Simulation summary

When SnGe2C3Si2 [P1] (+2.4% biaxial strain in the (001) plane, other dimensions held) is calculated with HSE06, the theoretical VBM–CBM gap is 0.6 eV.

When HfZrS3Se [Cm] is calculated with rev-vdW-DF2, the cell volume per atom is 23 Å³/atom.

When LiH3O2 [C2/m] (biaxially strained by -1.5% in the (001) plane) is calculated with r²SCAN+D3(BJ) (remark: doubtful), the hole effective mass (harmonic mean over directions) is 3.098 mₑ.

When Cd2Al3GaSe8 [C2] is calculated with r²SCAN, the formation energy is -0.9 eV/atom.

We ran HSE06 on AgAlSe2 [P-4m2] (-1.5% biaxial strain in the (001) plane) and found that its strain component in the direction normal to (001) is 1.708 %.

When Cd2Hg6S5Se3 [P3m1] is calculated with vdW-DF2, the formation energy is -0.2 eV/atom.

When BaPbGa4O8 [Pm] is calculated with r²SCAN (remark: doubtful), the hole effective mass (harmonic mean over directions) is 3.764 mₑ.

When PbHgSeTe [P2/m] is calculated with PET-OMat-S (machine-learned potential) (remark: without LO-TO splitting), the highest-frequency Γ mode without LO–TO splitting is 136 1/cm.

We ran LDA on SnGeSi10 [P3m1] (remark: doubtful: it includes the strain energy of another functional's geometry) and found that its formation energy is 0.1 eV/atom.

We ran RPA@PBEsol on BeFe2Si [P4/mmm] (remark: doubtful: it includes the strain energy of another functional's geometry) and found that its formation energy is -0.2 eV/atom.

When wollastonite-type CaGeO3 (+2.4% biaxial strain in (001), no Poisson relaxation) is calculated with PET-OMAD-S (machine-learned potential), the energy difference ΔE with respect to the unstrained lattice is 9.863 meV atom⁻¹ and the average in-plane normal stress (+ tensile, − compressive) is 4.335 GPa.

When InTa3Bi5 [P6/mmm] (-3% biaxial strain in the (10-10) plane) is calculated with r²SCAN, the DOS near EF (about ±0.2 eV) is 0.487 states/eV per atom, the energy difference ΔE with respect to the unstrained lattice is 15.34 meV atom⁻¹ and the average in-plane normal stress (+ tensile, − compressive) is -3.046 GPa.

When RbBr [R3m] (lattice parameters set to RbCl values) is calculated with HISS, the conduction-band effective mass is 0.37 mₑ.

When Nb2ZrS4Te2 [P-3m1] is calculated with MACE-MPA-0 (machine-learned potential) (remark: doubtful: it includes the strain energy of another functional's geometry), the formation energy is -1.0 eV/atom.

We ran PET-OMat-S (machine-learned potential) on Ni3In [Pm-3m] (+3.6% shear strain between [110] and [001]) and found that its energy difference ΔE with respect to the unstrained lattice is 4.849 meV atom⁻¹ and its shear stress τ is 3.276 GPa.

We ran PBEsol on IrNi5CuAu [Immm] and found that its cell volume per atom is 12 Å³/atom.

When PbZnTe2 [P4/mmm] is calculated with r²SCAN, the cell volume per atom is 30 Å³/atom.

When L12 TiPd3 (biaxially strained by -2% in the (111) plane) is calculated with MACE-MPA-0 (machine-learned potential), the energy difference ΔE with respect to the unstrained lattice is 15.87 meV atom⁻¹ and the average in-plane normal stress (+ tensile, − compressive) is -8.848 GPa.

When cubic Laves phase PuAl2 is calculated with r²SCAN (remark: not the ground state), the theoretical VBM–CBM gap is 0.0 eV. When it is measured, the band gap is 0 eV (MgCu2 type, metallic, no gap).

We ran LDA (VWN) on Fe3Al [I4/mmm] (treated as non-magnetic) (remark: doubtful: it includes the strain energy of another functional's geometry) and found that its energy relative to the ferromagnetically initialized state is 144.8 meV per Fe atom.

When GeO2 [P2_1/c] is calculated with HSE06, the theoretical smallest direct gap is 5.423 eV. When GeO2 (rutile, P42/mnm) is measured, the band gap is 4.68 eV (10 K, optical absorption).

We ran PBEsol on WCu7 [Fm-3m] (remark: without LO-TO splitting) and found that its highest-frequency Γ mode without LO–TO splitting is 257 1/cm.

When Ag2InSbSe4 [I-4m2] (-1% biaxial strain in the (001) plane) is calculated with PBEsol, the cell volume per atom is 22 Å³/atom.

We ran PBEsol on BaSrHfS4 [I4mm] and found that its theoretical VBM–CBM gap is 0.6 eV.

When WAlO4 [Pmmm] is calculated with r²SCAN, the formation energy is -2.5 eV/atom.

When BiGa2AlN4 [Ama2] is calculated with MACE-MPA-0 (machine-learned potential), the cell volume per atom is 13 Å³/atom.

When MnAl2TiO6 [R3] (biaxially strained by +0.5% in the (0001) plane) is calculated with AM05 (remark: not the ground state), the maximum atom-resolved spin moment is 4.447 μ_B.

We ran AM05 on ScHf2NbO8 [I-4m2] and found that its hole effective mass (harmonic mean over directions) is 2.646 mₑ.

When Si6CSn4Ge [P1] (external pressure of 2 GPa) is calculated with PET-OMAD-S (machine-learned potential), the cell volume per atom is 22 Å³/atom.

We ran HSE06 on Ca3SnSe4 [P4/mmm] and found that its theoretical smallest direct gap is 0.778 eV.

We ran PBEsol on Mo15Sn2Se19 [R-3c] and found that its cell volume per atom is 21 Å³/atom.

When mitrofanovite Pt3Te4 [R-3m] is calculated with r²SCAN, the lattice parameter a is 4.008 Å, the c-axis length is 36.85 Å, the ρ is 10.64 g cm⁻³, the mean distance to the closest neighbouring atom is 2.648 Å, the minimum first-shell coordination distance d_min of Pt is 2.613 Å and the longest Pt bond length in the first coordination shell is 2.745 Å. Measurements on Pt3Te4 (R-3m) find a = 3.987, c = 35.361 Å (powder X-ray diffraction).